Formula  Space group  System  Method  Remark  Result  observed
spinel magnesium scandium sulfide  -  fixed MgIn2S4 cell  PBEsol  -  lowest zone-center optical phonon frequency (negative if imaginary) 91.39 cm-1  -
tetragonal Hf2GeSiO8  I-4, no. 82  under uniaxial strain of -1.5% in the [100] direction  PBEsol  doubtful  CBM effective mass 1.20 mₑ  -
HfSiO4  P-6m2  -  GW (G0W0 from PBE)  -  calculated direct band gap 7.040 eV  -
orthorhombic yttrium orthotantalate (YTaO4)  Cmmm, no. 65  -  WC  -  volume 13.1 Å3/atom  YTaO4 (P2/c): volume 12.22 Å³/atom (diffraction)
AgAuO  Cmme  -  PBE+D4  -  formation enthalpy -0.03 eV atom⁻¹  -
t-hafnium dioxide  -  ε_biax = +1.5% in the (001) plane  SevenNet-0+D3(BJ) (machine-learned potential)  -  volume 11.3 Å3/atom  unstrained HfO2 (P21/c): volume 11.53 Å³/atom (diffraction)
orthorhombic SnHfO4  Cmmm, no. 65  -  CHGNet 0.3.0 (machine-learned potential)  -  lowest zone-center optical phonon frequency (negative if imaginary) 94.71 cm-1  -
2H-SiGe  -  ε_biax = +4.5% in the (0001) plane  revPBE  -  calculated band gap 0.00 eV  Si0.5Ge0.5 (alloy, amorphous): optical gap 1.43 eV (film, hydrogenated a-Si,Ge:H, about 50 at.% Ge, magnetron sputtered, Tauc plot)
wurtzite AlN  P63mc  -0.5% uniaxial strain along [0001]  SevenNet-l3i5+D3(BJ) (machine-learned potential)  -  strain energy 0.239 meV atom⁻¹; uniaxial normal stress (compression negative) -1.477 GPa  -
trigonal InGa3Se2S2  P3m1, no. 156  -  MACE-MPA-0+D3(BJ) (machine-learned potential)  -  formation enthalpy -0.62 eV atom⁻¹  -
tetragonal Al2AsP  P-4m2, no. 115  under uniaxial strain of -1.5% in the [001] direction  PET-OMAD-S (machine-learned potential)  -  volume 21.5 Å3/atom  -
tetragonal tungstic oxide (WO3)  P-42_1m, no. 113  ε_biax = +1% in the (001) plane  PBE  doubtful  CBM effective mass 0.42 mₑ  unstrained WO3 (P21/c): electron mass 0.9 m_e (298 K, approximate value)
monoclinic Sc2GaAlO6  Cm, no. 8  -  MACE-MPA-0 (machine-learned potential)  without LO-TO splitting  top zone-centre optical mode 750 cm-1  -
Ta3W4Ag  Pm  -0.5% uniaxial strain along [010]  PBE  -  a-axis lattice constant 2.764 Å; lattice parameter b 4.632 Å; lattice constant c 10.65 Å; mass per unit volume 16.94 g cm⁻³; average nearest-neighbor distance 2.750 Å; shortest center-to-vertex distance in the W coordination polyhedron 2.710 Å  -
SiO2  Fd-3m  at 1.5 GPa  PBE  -  CBM effective mass 0.59 mₑ  SiO2 (amorphous): electron mass 0.5 m_e (film, tunnelling effective mass, thermally grown thin oxide, Fowler-Nordheim tunnelling)
tetragonal Cd2TeS  P4/mmm, no. 123  -  SevenNet-l3i5 (machine-learned potential)  -  volume 25.0 Å3/atom  -
cubic manganese ditelluride (MnTe2)  Pa-3, no. 205  -  LDA  -  net magnetic moment μ 0.36 Bohr magnetons per atom  -
monoclinic Sc3AlN4  C2/m, no. 12  sheared by +2.25% between the [100] and [010] axes  PBE  -  lowest zone-center optical phonon frequency (negative if imaginary) 180.8 cm-1  -
orthorhombic Co3Al2GeO8  Imm2, no. 44  -  PBE  doubtful  density of electronic states g(E) within roughly 0.4 eV on either side of the Fermi level 0.394 states/eV per atom; DOS spin polarization near E_F -1.70 %  -
tetragonal CoNiSi4  I4_1/amd, no. 141  -  PBEsol  -  a-axis lattice constant 5.340 Å; lattice constant c 10.63 Å; mass per unit volume 5.037 g cm⁻³; average nearest-neighbor distance 2.302 Å  -
trigonal Ga4Se3S  P3m1, no. 156  -  PET-OMAD-S+D3(BJ) (machine-learned potential)  -  formation enthalpy -0.56 eV atom⁻¹  -
trigonal Ga4TeSeS2  P3m1, no. 156  -  PBE+D3(BJ)  without LO-TO splitting  top zone-centre optical mode 321 cm-1  -
δ′-NbN  P63/mmc  -  PBEsol  -  density of electronic states g(E) within roughly 0.2 eV on either side of the Fermi level 0.292 states/eV per atom; Fermi velocity averaged over the Fermi surface 4.569 10⁵ m/s  -
molybdenum(IV) selenide (MoSe2)  -  2D slab, in-plane uniaxial ε = +2.4%, ⊥ shortest lattice translation, other dimensions kept constant  rSCAN  -  ionization potential 5.66 eV  -